Computed values

| Compound | Symmetry | Theory | Average volume per atom [Å^3/atom] | experiment |
|---|---|---|---|---|
| Y2CoBr2 | P21/m | r2SCAN+rVV10 | 27 | - |
| BaAlGe | P-6m2 | r2SCAN | 28 | - |
| CoVO4 | I4/mmm | r2SCAN+U | 11 | - |
| Rb2Ni5Se5 | I4/m | r2SCAN | 22 | - |
| NaMg2GaS4 | I-4 | r2SCAN | 23 | - |
| CoO(OH) | R3m | r2SCAN+rVV10 | 8 | CoO(OH) (P63/mmc): volume = 7.77 Å³/atom (diffraction) |
| La4Mg2PdZn3 | Immm | r2SCAN | 26 | - |
| Rb2KUF6 | P21/c | r2SCAN | 21 | - |
| NaLuF4 | P3 | r2SCAN | 12 | - |
| UCI | C2/m | r2SCAN+rVV10 | 24 | - |
| Co2Mn3O8 | R-3m | r2SCAN | 10 | Co2Mn3O8 (Pmn21): volume = 10.16 Å³/atom (diffraction) |
| RbCr3O8 | C2/m | r2SCAN+rVV10 | 15 | - |
| Cs2CrAs2 | Amm2 | r2SCAN+rVV10 | 34 | - |
| LaMn2C2 | I4/mmm | r2SCAN | 13 | - |
| Mn3SeS2 | P-62m | r2SCAN+rVV10 | 18 | - |
| Ca4Ni5Si10 | Immm | r2SCAN | 16 | - |